First-principles data

Crystal	Space group	measured	Method	Remark	Result
Co2FeSe4	C2/m	-	r2SCAN	-	largest atomic moment 3.15 μB; magnetisation 0.00 T; size of the spin polarisation at Fermi level 0.00 %; lead of parallel spins over the best other order -45 meV per magnetic atom
Mg3V4(PO4)6	P-1	-	r²SCAN+U	-	largest atomic moment 1.51 μB; magnetisation 0.00 T; lead of parallel spins over the best other order -10 meV per magnetic atom
Sc2Co	I4/mcm	-	r²SCAN+rVV10	-	largest atomic moment 0.85 μB; magnetisation 0.00 T; size of the spin polarisation at Fermi level 0.00 %
Ca4Co3C5	P-1	-	r2SCAN	-	largest atomic moment 1.48 μB; magnetisation 0.00 T; lead of parallel spins over the best other order -70 meV per magnetic atom
NiMnIn2O6	P21/c	ordered moment = 3 μB (for Mn, 1.5 K, neutron powder diffraction)	HSE06	-	largest atomic moment 2.69 μB; magnetisation 0.56 T
Li2NiMn(PO4)2	Pmc2_1	-	r²SCAN+U	-	largest atomic moment 4.22 μB; magnetisation 0.24 T; lead of parallel spins over the best other order -14 meV per magnetic atom
Ca8Fe3N8	C2/m	-	r2SCAN	-	largest atomic moment 2.45 μB; magnetisation 0.08 T; size of the spin polarisation at Fermi level 100 %; lead of parallel spins over the best other order -14 meV per magnetic atom
Ti5Mn7	P-3m1	-	r2SCAN	-	largest atomic moment 2.64 μB; magnetisation 0.51 T; size of the spin polarisation at Fermi level 6 %
Co2TaAl	Fm-3m	ordered moment = 0.75 μB (for Co), saturation moment per atom = 0.375 μB	r2SCAN	-	largest atomic moment 1.18 μB; magnetisation 0.45 T; size of the spin polarisation at Fermi level 100 %; lead of parallel spins over the best other order 131 meV per magnetic atom
Na2Ni3O5	P-1	-	r²SCAN+U	-	largest atomic moment 1.67 μB; magnetisation 0.00 T; lead of parallel spins over the best other order -42 meV per magnetic atom
Hf2Co21B6	Fm-3m	-	r2SCAN	-	largest atomic moment 2.13 μB; magnetisation 1.10 T; size of the spin polarisation at Fermi level 61 %; lead of parallel spins over the best other order 20 meV per magnetic atom
YCoNi	Imma	-	r2SCAN	-	largest atomic moment 1.57 μB; magnetisation 0.00 T; size of the spin polarisation at Fermi level 0.00 %; lead of parallel spins over the best other order -5 meV per magnetic atom
Cu2GaO2(BO3) ludwigite	-	-	r²SCAN+U	-	largest atomic moment 0.71 μB; magnetisation 0.00 T; lead of parallel spins over the best other order -9 meV per magnetic atom
zircon-type TbCrO4	-	TbCrO4 (I41/a): ordered moment = 8.97 μB (for Tb, 2 K, neutron powder diffraction)	r2SCAN	4f moments left out	largest atomic moment 0.81 μB; magnetisation 0.15 T; lead of parallel spins over the best other order 15 meV per magnetic atom
NaNiCo3O8	C2/m	-	r²SCAN+U	-	largest atomic moment 1.03 μB; magnetisation 0.00 T; lead of parallel spins over the best other order -13 meV per magnetic atom
Sc6MnBi2	P-62m	-	r2SCAN	-	largest atomic moment 3.50 μB; magnetisation 0.07 T; size of the spin polarisation at Fermi level 14 %; lead of parallel spins over the best other order 59 meV per magnetic atom